Compound; Symmetry; Method; Volume [Å³ per atom]; experiment
LaC; I4/mmm, No. 139; r2SCAN; 20.4; -
Sc3Au4Al7; C2/m; r2SCAN; 17.7; -
SrMgPd; Pnma, No. 62; r2SCAN; 24.9; -
Er2Fe3Ga; R-3m, No. 166; r2SCAN; 16.6; -
infinite-layer CaCuO2; -; r2SCAN+U; 11.7; -
chalcopyrite zinc tin diphosphide; I-42d, No. 122; HSE06; 22.8; -
Ca3ZnAl; Cmcm, No. 63; vdW-DF-cx; 27.7; -
MnAl3; P63/mmc; r2SCAN; 15.4; -
polonium(IV) oxide; Fm-3m, No. 225; PBE0; 13.3; volume 14.93 Å³/atom (diffraction)
Pr2Rh2Ge; C2/c; r2SCAN; 21.4; -
Sr7Bi3O2; I4/mmm, No. 139; r2SCAN+rVV10; 29.6; -
CdGa4As4S; R3m; HSE06; 23.4; -
Zr5Te6; P-3m1, No. 164; r2SCAN; 26.2; -
AgMgInSe3; C222, No. 21; r2SCAN; 27.4; -
Hf4CoGa; P4/nbm, No. 125; r2SCAN; 18.8; -
Ba3Ge2B6O16; P-1, No. 2; r2SCAN+rVV10; 11.7; volume 11.74 Å³/atom (293 K, diffraction)
strontium zinc tantalate; P-3m1, No. 164; r2SCAN; 13.0; -
HgTi(AsO4)2; C2/m, No. 12; r2SCAN; 14.4; -
Pt3TlAs; P4mm, No. 99; r2SCAN; 18.9; -
Zn2Al2S5; C2, No. 5; r2SCAN; 20.7; -
SrZrP2; R-3m, No. 166; HSEsol; 22.3; -
TlV4O8; Cm, No. 8; r2SCAN+U; 11.4; -
hexagonal Co2Ge; P63/mmc; r2SCAN; 11.5; -
η-Ti3Zn3O; -; r2SCAN; 13.2; -
MgPtO3; R3c, No. 161; r2SCAN; 10.5; -
CsCuCdS2; Cmme, No. 67; HSE06; 28.1; -
LiPt; P-6m2, No. 187; r2SCAN; 13.7; volume 13.62 Å³/atom (diffraction)
Zn4InGaO7; P6_3/mmc, No. 194; r2SCAN; 11.8; -
Mg2NbN3; P2_1/c, No. 14; r2SCAN; 10.5; -
AgIn2AsTe2; Cc, No. 9; r2SCAN+rVV10; 31.7; -
LiErS2; R-3m, No. 166; r2SCAN; 19.9; -
Ba2Zr7O16; R-3, No. 148; HSE06; 13.1; -